First-principles data

| Compound | Symmetry | System | Functional | Result | experimental value |
|---|---|---|---|---|---|
| cubic Zn7Rh | #225 | - | r2SCAN | net spin moment 0.00 μ_B/atom | - |
| (101) monoclinic Cu3CoY4 surface | #6 | - | r2SCAN | surface energy per unit area 1.16 J/m2 | - |
| trigonal Zn2CaAs2 | #164 | - | HSE06 | lattice thermal conductivity κa at 300 K (Boltzmann transport, HSE06 hybrid functional) 4.89 W m⁻¹ K⁻¹; κL along b at 300 K (BTE, HSE06) 4.89 W m⁻¹ K⁻¹; κL along c at 300 K (HSE06, phonon BTE) 3.24 W m⁻¹ K⁻¹; HSE06 BTE mean free path Λ50 at 50% thermal conductivity accumulation at 300 K 28.0 nm; average lattice thermal conductivity without isotope scattering at 300 K from the Boltzmann transport equation using HSE06 4.39 W m⁻¹ K⁻¹; fraction of the scattering of heat-carrying phonons arising from four-phonon (4ph) processes in an HSE06 Boltzmann transport calculation at 300 K 7.1 % | - |
| monoclinic TaLaO4 | - | - | r2SCAN | net spin moment 0.00 μ_B/atom | - |
| rhombohedral InNi2SbO6 | #146 | - | HSE06, on the structure from r2SCAN+U, of the electrons alone, at long wavelengths | refractive index n (HSE06) 2.064; birefringence Δn calculated with HSE06 0.023 | - |
| Li4CuGa3 | P-4m2 | - | r2SCAN | mass density 4.49 g/cc; E_compound − E_competing phases -13 meV atom⁻¹; E_coh 2.68 eV atom⁻¹; N(EF) 0.22 per eV per atom | - |
| SrAlSiN3 | P21 | - | phonons at Γ and the response to a field (r2SCAN) | static dielectric constant used in AMSET 11.9; effective polar-mode energy Epo 64 meV | - |
| Sr3Au4Sn4 | Immm | - | r2SCAN, with independent particles | imaginary part of the film's refractive index at 365 nm 2.67; real part of the film's complex refractive index at 365 nm 2.03 | - |
| orthorhombic Zr3ScN4 | #65 | - | r2SCAN | volume per atom 11.9 Å³ per atom | - |
| Sr2AgCoN2 | Pmmm | - | Boltzmann equation in r2SCAN | mean phonon Γ/ω (r2SCAN, 300 K) 2.2 % | - |
| cubic Pt12W | #204 | - | r2SCAN | bulk modulus B0 250 GPa | - |
| tetragonal ordered InSb0.5As0.5 | #115 | temperature: 300 | HSE06 | fraction of the scattering of heat-carrying phonons arising from four-phonon (4ph) processes in an HSE06 Boltzmann transport calculation at 300 K 16.0 %; HSE06 BTE mean free path Λ50 at 50% thermal conductivity accumulation at 300 K 301.8 nm | - |
| (110) tetragonal Zn3PdSc4 surface | #123 | - | r2SCAN | WF 3.82 eV | - |
| tetragonal BeAg2SiTe4 | #82 | - | HSEsol | calculated Eg^dir 1.88 eV; calculated band gap including spin-orbit coupling 1.51 eV; mass density 5.84 g/cc; E_compound − E_competing phases -13 meV atom⁻¹ | - |
| monoclinic Sn2Tl2S5 | #15 | - | Meep, on r2SCAN+rVV10 with the gap of HSE06 | polarization contrast ratio of the wire grid at a wavelength of 193 nm 24.8 dB; transmittance of the wire-grid polarizer at 193 nm 30 % | - |
| rhombohedral GaInZnO4 | #160 | - | a fit to the RPA's screening (on r2SCAN's bands) | inverse screening length μ 1.43 Å⁻¹ | - |
| tetragonal Zn2SiTe4 | #121 | - | HSE06 | calculated bandgap energy 2.16 eV | - |
| orthorhombic Mn3SiC | #63 | - | r2SCAN | formation energy from the elements -0.23 eV atom⁻¹ | - |
| cubic Be3CdTe4 | #215 | - | r2SCAN | lattice thermal conductivity along the most conductive direction at 300 K (BTE, r2SCAN) 11.05 W m⁻¹ K⁻¹; relative increase in r²SCAN κ_lat at T = 300 K on removing phonon-isotope scattering 5.5 % | - |
| HfZr3C4 | Pm-3m | - | r2SCAN | phonon-limited resistivity at 300 K along the most conductive direction (r2SCAN) 16.79 micro-ohm cm; maximum-to-minimum directional resistivity ratio from the r²SCAN functional 1.00; phonon-limited resistivity at 77 K from the Ziman formula (r2SCAN) 0.93 micro-ohm cm; temperature coefficient of resistivity (TCR) due to electron-phonon scattering at 300 K, calculated with r2SCAN 0.507 % per K; electron transport lifetime τtr at 300 K (Drude model, r2SCAN) 30.1 fs; plasma energy ħω_p (r2SCAN) 3.11 eV | - |
| Hf4N3 | R-3m | spin-orbit: if heavy | the Boltzmann equation for a metal (on r2SCAN's electron-phonon coupling, with PBEsol's spin-orbit correction) | r2SCAN electron-phonon resistivity at 300 K, SOC-corrected where applicable 35.96 micro-ohm cm; r2SCAN electron-phonon resistivity at 300 K in the lowest-resistivity direction, including any SOC correction 28.18 micro-ohm cm; resistivity anisotropy ρ_max/ρ_min (r2SCAN, with any spin-orbit correction) 1.48; electron MFP at 300 K (r²SCAN, incl. SOC correction if any) 4.6 nm; Drude transport lifetime τtr at T = 300 K 7.8 fs; electrical resistivity of a square nanowire 8 nm wide at 300 K (r2SCAN, with any SOC correction) 44.5 micro-ohm cm | - |
| Zr2CN | R-3m | - | anisotropic Eliashberg theory in r2SCAN | superconducting transition temperature from anisotropic Eliashberg theory in r2SCAN, including any correction for spin-orbit coupling 2.5 K | - |
| wurtzite LiBr | - | - | HSE06 | formation energy from the elements -1.70 eV atom⁻¹ | LiBr (Fm-3m): formation enthalpy -350.91 kJ/mol, or -1.8185 eV/atom |
| Ho4PtSi3 | Pmm2 | - | r2SCAN | formation energy from the elements -1.01 eV atom⁻¹ | - |
| monoclinic LaPN2 | #15 | - | HSE06 | calculated bandgap energy 1.82 eV | - |
| trigonal AlRh3Mg2 | #164 | - | r2SCAN | volume per atom 14.1 Å³ per atom | - |
| tetragonal InCd2LiTe4 | #121 | - | AMSET without the carriers' screening of phonons (r2SCAN's bands fitted to HSE06's, with spin-orbit coupling) | AMSET-calculated hole mobility μh at 600 K 21 cm²/(V s); peak thermoelectric power factor (PF) for holes calculated with AMSET at 600 K 10.7 μW/(cm K²); thermoelectric power from AMSET for 10¹⁹ holes/cm³ at 600 K 381 μV/K; peak p-type ZT at 600 K with an assumed lattice thermal conductivity 0.46; hole drift mobility along the second-best axis at T = 600 K from AMSET 20 cm²/(V s); Fröhlich scattering rate for holes in the pristine material at 600 K 133.3 per ps | - |
| NiGa2O4 | Imma | - | r2SCAN+U | thermal-conductivity-weighted median phonon mean free path Λ50 at 300 K (Boltzmann transport, r2SCAN with Hubbard U) 247.9 nm; relative weight of four-phonon processes in the scattering of heat-conducting phonons at 300 K (r2SCAN+U Boltzmann transport) 3.0 %; enhancement of lattice thermal conductivity by isotopic purification at 300 K (r2SCAN+U) 1.6 % | - |
| monoclinic ZnAg2SiS4 | #7 | - | AMSET without the carriers' screening of phonons (r2SCAN's bands fitted to HSE06's, with spin-orbit coupling) | POP share of the total hole scattering rate at 600 K (pure crystal) 93 %; p-type power factor anisotropy at 600 K (AMSET, best-axis peak over worst-axis value at the same doping) 1.4; AMSET best-axis power factor S²σ at optimal hole doping at 600 K 4.8 μW/(cm K²); AMSET-predicted p-type electrical conductivity at a carrier density of 10¹⁹ cm⁻³ and T = 600 K 4 S/cm; hole drift mobility μ computed using AMSET at a carrier density of 10¹⁹ cm⁻³ and 600 K 3 cm²/(V s) | - |
| rhombohedral LaAlO3 | R-3c | - | r2SCAN0 | formation energy from the elements -3.71 eV atom⁻¹ | formation enthalpy -1801.6 kJ/mol (perovskite, 298 K) |
| orthorhombic OsNiO4 | #65 | - | phonons alone in PBEsol, with the spins held in order, at 300 K | electron-phonon resistivity ρe-ph at T = 300 K 45.15 micro-ohm cm; electronic mean free path ℓ (300 K, phonon scattering only) 5.6 nm | - |
| orthorhombic VIn2O5 | #62 | - | r2SCAN | volume per atom 11.7 Å³ per atom | volume 11.62 Å³/atom (diffraction) |